{"formula": "HfTaSnTe₆", "sg": "P3m1", "case": "uniaxial strain ∥ [1-100]: +1.5%", "xc": "r2SCAN+D3(BJ)", "near-Fermi-level density of states (DOS, window half-width ≈ 0.2 eV) [states/eV per atom]": 0.418, "ΔE vs. the undeformed cell [meV atom⁻¹]": 1.412, "uniaxial stress σ (positive in tension) [GPa]": 1.004}
{"formula": "Pt₂Ni₃", "sg": "I4/mmm", "xc": "rev-vdW-DF2+SOC", "near-Fermi-level density of states (DOS, window half-width ≈ 0.2 eV) [states/eV per atom]": 1.614, "largest local spin magnetic moment μ_spin [μ_B]": 0.611, "largest magnitude of the atomic orbital moment μL [μ_B]": 0.051}
{"formula": "AlB2-type CrB₂", "case": "(0001) in-plane biaxial strain of +2%", "xc": "r²SCAN", "theoretical Eg [eV]": 0.00, "experiment": "unstrained CrB2 (P6/mmm): band gap 0 eV (a metal, no gap)"}
{"formula": "Mg₂BeCd₃Se₆", "sg": "P3m1", "xc": "HSE", "theoretical direct band gap [eV]": 2.007, "harmonic mean of the directional hole effective masses [m_0]": 0.430}
{"formula": "Ba₂SbBr", "sg": "R-3m", "xc": "HSEsol", "K0 [GPa]": 23}
{"formula": "CuCd₂InSe₄", "sg": "I-42m", "xc": "GGA-PBEsol", "GH [GPa]": 18.39, "Young's modulus (Voigt–Reuss–Hill average) [GPa]": 49.81, "elastic stiffness c11 [GPa]": 70.15, "elastic stiffness c12 [GPa]": 49.46, "elastic stiffness c13 [GPa]": 50.00, "elastic stiffness c33 [GPa]": 73.57}
{"formula": "CO₂", "sg": "P4₂/mnm", "case": "under 4 GPa", "xc": "r2SCAN+rVV10", "remark": "without LO-TO splitting", "ω_max(Γ) [1/cm]": 2374, "experiment": "CO2 (alpha-CO2 (cubic), Pa-3): highest zone-centre phonon 2344 cm⁻¹ (film, 65 K, infrared transmission spectroscopy)"}
{"formula": "ZrPtNi₃Pd", "sg": "Cm", "case": "ordered Cm structure with 42% unlike-atom pairs", "xc": "BEEF-vdW", "remark": "doubtful: it includes the strain energy of another functional's geometry", "heat of formation [eV atom⁻¹]": -0.45}